Simulation summary

DFT-PBEsol predicts that triclinic La3Y3TaNbSe14 (P1) (remark: doubtful) has an electron effective mass m* of 1.20 mₑ. GFN1-xTB (tight binding) predicts that Al3BAs4 (R3m) has an atomic volume of 20 Å³ per atom. DFT (LDA) gives orthorhombic HfWO5 (Pmn21) (remark: doubtful: it includes the strain energy of another functional's geometry) a heat of formation of -3.0 eV/atom. rev-vdW-DF2 predicts that La3FeAl2O9 (Cmmm) (+3% biaxial strain in the (001) plane) has a density of states N(E) averaged over approximately EF ± 0.4 eV of 0.183 states/eV per atom, a spin polarization around the Fermi energy of -35.43 % and a largest on-site spin moment of 3.105 μB. DFT-PBEsol predicts that monoclinic Co3NiCu4 (C2) ((100) biaxial strain, ε = +1%) has a net spin moment of 0.6 Bohr magnetons per atom. DFT-PBEsol predicts that delta-TiN has a density of states N(E) averaged over approximately EF ± 0.2 eV of 0.419 states/eV per atom and a mean carrier speed at the Fermi energy of 7.113 10⁵ m/s. EAM (force field) predicts that hexagonal Mg2Ni ((10-10) biaxial strain, ε = +1.5%) has an atomic volume of 19 Å³ per atom. Experimentally, unstrained Mg2Ni (P6222) has a volume of 17.25 Å³/atom (diffraction). DFT-r2SCAN predicts that zircon-type LaVO4 ((100) biaxial strain, ε = +2%) has a calculated lowest direct band-gap energy E_dir of 3.377 eV. DFT-PBEsol predicts that Sr2Cl2BrI (R3m) (+1.2% biaxial strain in the (0001) plane) has an electron effective mass m* of 0.35 mₑ. HSE06@PBE gives orthorhombic SrAl2ZrO6 (Imm2) ((001) biaxial strain, ε = +1.6%) a calculated lowest direct band-gap energy E_dir of 5.499 eV. DFT-PBE gives double perovskite Ba2ZnMoO6 (under 12 GPa pressure) an a-axis lattice constant of 7.995 Å, a ρ_calc of 6.915 g cm⁻³, an average nearest-neighbor distance ⟨dNN⟩ of 2.115 Å, a smallest first-neighbour distance of molybdenum of 1.916 Å, a maximum first-shell Mo–neighbour separation r_max of 1.916 Å and a ΔV/V0 of -7.646 %. As measured, Ba2ZnMoO6 (Fm-3m) at ambient pressure has a = 8.103 Å. LAK gives InGa3Al2N6 (R3) (+3% biaxial strain in the (0001) plane) a calculated lowest direct band-gap energy E_dir of 2.420 eV. DFT-PBE gives a sheet of ZrS2 (+2% biaxial strain in its plane) an EA of 5.2 eV. PET-OMAD-S (machine-learned potential) predicts that tetragonal KNbO3 (ε_[110] = -2.25%, uniaxial) has a strain energy per atom of 4.977 meV/atom and a uniaxial stress (+ tensile, − compressive) of -5.469 GPa. MACE-MPA-0 (machine-learned potential) gives NaBiO2 (R-3m) a Hill-averaged shear modulus GH of 30.96 GPa, an E_Hill of 79.40 GPa, an elastic stiffness constant C11 of 134.2 GPa, an elastic stiffness constant C12 of 53.54 GPa, an elastic stiffness constant C13 of 28.50 GPa and an elastic stiffness constant C33 of 82.35 GPa. DFT-PBEsol gives rhombohedral BaSrTi2O6 (R3m) (remark: doubtful) a harmonic mean of the directional hole effective masses of 1.301 mₑ. DFT-PBEsol predicts that cubic LaFeO3 (Pm-3m) (under 1.5 GPa pressure) has an a-axis lattice constant of 3.797 Å, a ρ_calc of 7.363 g cm⁻³, an average nearest-neighbor distance ⟨dNN⟩ of 2.056 Å, a smallest first-neighbour distance of iron of 1.899 Å, a maximum first-shell Fe–neighbour separation r_max of 1.899 Å and a ΔV/V0 of -0.811 %. Experimentally, LaFeO3 (orthorhombic perovskite, Pbnm, Pnma) at ambient pressure has a density of 6.705 g/cm³ (powder, XRD Rietveld refinement). MACE-MPA-0 (machine-learned potential) predicts that tetragonal Sr2AlNbO6 (P4/mmm) has a Hill-averaged shear modulus GH of 99.76 GPa, an E_Hill of 248.9 GPa, an elastic stiffness constant C11 of 308.8 GPa, an elastic stiffness constant C12 of 88.13 GPa, an elastic stiffness constant C13 of 95.52 GPa and an elastic stiffness constant C33 of 301.7 GPa. AM05 predicts that orthorhombic In2GaSb3 (Imm2) (ε_[100] = +3.6%, uniaxial) has an atomic volume of 33 Å³ per atom. SevenNet-l3i5 (machine-learned potential) predicts that orthorhombic YNbO4 (Cmmm) (remark: without LO-TO splitting) has an ω_max(Γ) of 762 cm-1. As measured, YNbO4 (M fergusonite (monoclinic), C2/c) has a highest zone-centre phonon of 815 cm⁻¹ (powder, Raman-active modes only, Raman spectroscopy). SCAN gives CuAu-I-type MnPd (under +3% shear between [100] and [001]) a density of states N(E) averaged over approximately EF ± 0.4 eV of 0.337 states/eV per atom and a largest on-site spin moment of 4.122 μB. When unstrained MnPd (CuAuI type, P4/mmm) is measured, the ordered moment is 4.4 μB (for Mn, 298 K, neutron diffraction). DFT-PBEsol predicts that hexagonal LaH2F (P6/mmm) (remark: without LO-TO splitting) has an ω_max(Γ) of 1122 cm-1. PET-OMat-S (machine-learned potential) predicts that monoclinic ordered Zr0.25Ti1.75N (Cm) has an atomic volume of 13 Å³ per atom. PBE+D3(BJ) predicts that trigonal Hf2ZrSe6 (P-3m1) has a calculated lowest direct band-gap energy E_dir of 1.010 eV. DFT-PBEsol predicts that β-Ge3N4 (ε_[0001] = -1.5%, uniaxial) has an atomic volume of 12 Å³ per atom. PET-OMat-S (machine-learned potential) gives CuAu-ordered GaAlN2 (P-4m2) a total energy with respect to the Pmn21 structure of 9.24 meV/atom. DFT-r2SCAN predicts that tetragonal Cd4Sb2O (I4/mmm) has a heat of formation of -0.3 eV/atom. DFT-PBEsol gives LiCd5O3F5 (R3m) (-1% biaxial strain in the (0001) plane) a strain component in the direction normal to (0001) of 1.127 %. DFT-PBE gives tetragonal MgLu2TiO6 (P4/mmm) a harmonic mean of the directional hole effective masses of 1.239 mₑ. DFT-HSE06 gives HfTi2RuO8 (Pm) a calculated E_gap of 1.7 eV. GW (G0W0 from PBE) predicts that trigonal Zn3SSeTe (P3m1) has a calculated E_gap of 1.2 eV. DFT (LDA) gives cubic Cs2TeCl6 (Fm-3m) an atomic volume of 28 Å³ per atom. Measurements on it find a volume of 31.69 Å³/atom (diffraction).